In the lab, PtTe2 (P-3m1) shows a volume of 24.43 Å³/atom (diffraction). We ran CHGNet 0.3.0 (machine-learned potential) on 1T-platinum ditelluride (remark: doubtful: it relaxed to a cell whose proportions differ from the given one's by over 8%) and found that its volume is 26.5 Å³/atom.

When an As-on-Se substitution (As_Se) (site 1 of 2) in Pt2SSe2Te (space group Pm, No. 6) (site fraction 1/8) is calculated with LDA, the density of states within about 0.4 eV of the Fermi level is 0.298 states/eV per atom.

When PbKP (space group Imma, No. 74) is calculated with LDA, the formation energy is -0.16 eV/atom.

When a 2D sheet of PtSnS2Se2 (space group C2/m, No. 12) (3 monolayers) is calculated with PBE+D3(BJ), the ionization potential is 5.31 eV.

When a Pd-on-Cu substitution (Pd_Cu) in L21 InCu2La (site fraction 1/16) is calculated with r2SCAN+SOC, the density of states within about 0.4 eV of the Fermi level is 0.432 states/eV per atom.

We ran BLYP+D3 on In8Se7S (space group Pm, No. 6) and found that its theoretical widest gap near the Fermi level is 0.464 eV and its theoretical gap between filled and empty levels is 0.464 eV.

We ran r2SCAN on the (11-20) surface of MgZn2Se3 (space group P3m1) (8.1 Å film) and found that its ionization potential is 6.14 eV.

We ran PBEsol on Zn4Cd3MgO8 (space group Cm, No. 8) and found that its lattice constant a is 11.85 Å, its lattice constant b is 6.705 Å and its lattice constant c is 5.329 Å.

When B2 AgMg (space group Pm-3m, No. 221) is calculated with PBEsol, the density of states within about 0.4 eV of the Fermi level is 0.298 states/eV per atom.

When AlCr3O4Cl4 (space group Amm2, No. 38) is calculated with rev-vdW-DF2, the formation energy is -1.93 eV/atom.

In the lab, Mg2Si (Fm-3m) shows a band gap of 0.77 eV (cubic). When cubic magnesium silicide is calculated with BLYP, the theoretical band gap is 0.42 eV.

When the (100) surface plane of Al4CuAu (space group I422, No. 97) (12.3 Å thin film) is calculated with PBE, the density of states within about 0.2 eV of the Fermi level is 0.373 states/eV per atom.

When Ba2ZrPbO6 (space group Fm-3m) is calculated with MACE-MPA-0+D3(BJ) (machine-learned potential), the shear modulus (Hill average) is 69.94 GPa, the Young's modulus (Hill average) is 179.0 GPa, the elastic constant C11 is 244.5 GPa, the elastic constant C12 is 80.87 GPa and the elastic constant C44 is 62.99 GPa.

We ran PBEsol on a Mg-on-Cu substitution (Mg_Cu) (12-fold site) in cuprostibite (dicopper antimonide) (site fraction 1/16) and found that its lattice constant a is 3.966 Å, its lattice constant c is 6.159 Å, its mean distance from the doped site to its 12 nearest neighbours is 2.747 Å and its change in volume per atom is 2.109 %.

We ran HSE06 on the (11-20) surface plane of SnPb4Te5 (space group R-3m, No. 166) (9.1 Å thin film) and found that its electron affinity is 3.71 eV.

When Al3GaB2AsP5 (space group Cm, No. 8) is calculated with PBE+D3(BJ)+SOC (remark: doubtful: it includes the strain energy of another functional's geometry), the formation energy is -0.31 eV/atom.